Calculated properties

1. LiMgAuSn intermetallic (No. 216): r²SCAN volume per atom 18.2 Å3/atom [experiment: volume 16.89 Å³/atom (diffraction)]